tetragonal Au3Cu (I4/mmm, #139) by PBEsol (remark: without LO-TO splitting) -> highest Γ-point phonon frequency 165 cm-1
rhombohedral Ag3ScCl6 (R-3, #148) by PBEsol+SOC -> reciprocal of the direction-averaged inverse hole effective mass 1.098 m_e
ScAl3N4 (P3m1), -1% biaxial strain in the (0001) plane by r2SCAN -> strain energy 2.843 meV per atom, mean biaxial stress (tension positive) -3.885 GPa
tetragonal TiAgAu (I4mm, #107), constrained to the TiPtAu lattice by LDA -> D(E) averaged from about 0.2 eV below to about 0.2 eV above EF 0.761 states/eV per atom, Fermi-surface average of vF 1.526 10⁵ m/s, largest atomic spin magnetic moment 0.002 μB
monoclinic YTl2BiSe3S (Pm, #6) by r2SCAN -> static relative permittivity 47.3
cubic zirconium carbide by PBEsol -> bulk elastic modulus 237 GPa [observed: bulk modulus = 226 GPa (initial value from lattice parameter compression, shock-based marker pressure scale, high-pressure X-ray diffraction)]
K2PbCl6 (P-3m1) by PET-OMat-S (machine-learned potential) -> volume per atom 33.1 Å3/atom
rhombohedral PtS2 (platinum disulfide) (R-3m, #166) by LDA -> theoretical band gap Eg 0.51 eV [observed: PtS2 (P-3m1): band gap = 0.95 eV]
monoclinic Li2CdTi6C3 (Cm, #8) by HSE06 -> enthalpy of formation -0.54 eV per atom
magnetite (iron(II,III) oxide) (Fd-3m, #227), pressure: 5 GPa by r2SCAN -> volume per atom 10.5 Å3/atom [observed: Fe3O4 (Fd-3m) at ambient pressure: volume = 10.58 Å³/atom (diffraction)]
trigonal BaSrSi8O18 (P312, #149) by r2SCAN -> reciprocal of the direction-averaged inverse hole effective mass 2.026 m_e, highest Gamma-point phonon wavenumber of the calculated cell 1179 cm-1, alloy formation enthalpy from the P-6c2 parent compounds BaSi4O9 and SrSi4O9 1.641 meV per atom
tetragonal CoAlGe (P4/nmm, #129), +2% biaxial strain in (110), no Poisson relaxation by HSE06 -> D(E) averaged from about 0.2 eV below to about 0.2 eV above EF 0.261 states/eV per atom, spin polarization around the Fermi energy -1.34 %, largest atomic spin magnetic moment 0.998 μB, strain energy 10.59 meV per atom, mean biaxial stress (tension positive) 5.824 GPa